According to MGGAC, Ba₂CoAuN (space group #123) (+1% biaxial strain in the (001) plane) has a calculated electronic band gap of 0.00 eV.

At the DFT (r2SCAN) level, Pb₅CdSe₃S₃ (space group #123) shows a B0 of 52 GPa.

According to DFT (PBEsol), CrPt6Cu (space group P4/mmm) (P4/mmm order with 67% unlike pairs) has a density of states within about 0.4 eV of the Fermi energy of 1.092 states/eV per atom, a spin polarisation of the electronic states near the Fermi level of 29.56 %, a highest spin moment of any atom of 2.267 Bohr magnetons, an E_MCA (positive: easy axis, negative: easy plane) of 0.166 meV atom⁻¹, a uniaxial magnetocrystalline anisotropy constant Ku (positive for easy axis) of 1.864 MJ/m³ and an element-resolved orbital moment for the most magnetic element of 0.168 Bohr magnetons.

According to DFT (PBEsol), Cd5ZnSe4Te2 (space group P3m1) has a B0 of 48 GPa.

At the DFT (PBEsol) level, VNbCN (space group #12) (at 12 GPa) shows a density of states within about 0.2 eV of the Fermi energy of 0.388 states/eV per atom.

According to DFT-LDA, Ni3Pt4Cu (space group P4/mmm) has a density of states within about 0.2 eV of the Fermi energy of 1.511 states/eV per atom, a spin polarisation of the electronic states near the Fermi level of -25.76 %, a highest spin moment of any atom of 0.560 Bohr magnetons, an E_MCA (positive: easy axis, negative: easy plane) of 0.231 meV atom⁻¹, a uniaxial magnetocrystalline anisotropy constant Ku (positive for easy axis) of 2.935 MJ/m³ and an element-resolved orbital moment for the most magnetic element of 0.001 Bohr magnetons.

According to r²SCAN+rVV10, WRu₈ (space group #139) has a formation energy per atom of 0.10 eV per atom.

At the LDA (VWN) level, Ir₂RhCo₄Ni (space group #123) shows a density of states within about 0.2 eV of the Fermi energy of 1.612 states/eV per atom, a spin polarisation of the electronic states near the Fermi level of -5.72 % and a highest spin moment of any atom of 0.753 Bohr magnetons.

According to MS1, Co2VSi2 (space group I4/mmm) has a formation energy per atom of -0.26 eV per atom.

At the MEAM (force field) level, Mn₂Fe₃Co₂ (space group #107) shows a modulus of rigidity (Hill average) of 54.92 GPa, a VRH-averaged elastic modulus E of 148.9 GPa, an elastic stiffness coefficient c11 of 265.1 GPa, an elastic stiffness coefficient c12 of 99.08 GPa, an elastic stiffness coefficient c13 of 152.3 GPa and an elastic stiffness coefficient c33 of 208.2 GPa.

At the DFT (PBEsol) level, YO₂ (space group #136) shows a reflectance (589 nm) of 60.27 %, an index of refraction n for 589 nm light of 0.378, a k at 589 nm of 1.380, an index of refraction n for 193 nm light of 2.506 and a k at 193 nm of 0.235.

At the rVV10 level, C₄H₃BrN₂ (space group #14) (at 2 GPa) shows a V/N of 10.9 Å3/atom. When C4H3BrN2 (P21/c) at ambient pressure is measured, the volume is 12.61 Å³/atom (193 K, diffraction).

At the hybrid DFT (HSE06) level, Nb₂MoO₈ (space group #35) (+1% biaxial strain in the (001) plane) (remark: doubtful: two programs disagree under PBEsol) shows a strain-induced change in total energy of 4.070 meV atom⁻¹.

According to revTPSS, cubic TiAl₃ has a density of states within about 0.2 eV of the Fermi energy of 0.580 states/eV per atom and a Fermi-surface average of vF of 5.222 10⁵ m/s.

At the rMS-RPBEl level, PuGe₂ (space group #191) (remark: not the ground state) shows a density of states within about 0.2 eV of the Fermi energy of 2.394 states/eV per atom, a Fermi-surface average of vF of 1.166 10⁵ m/s, a spin polarisation of the electronic states near the Fermi level of 79.53 % and a highest spin moment of any atom of 5.260 Bohr magnetons.

At the MS0 level, ordered Y₂AuIn₀.₅Ga₀.₅ (space group #166) shows a V/N of 23.9 Å3/atom.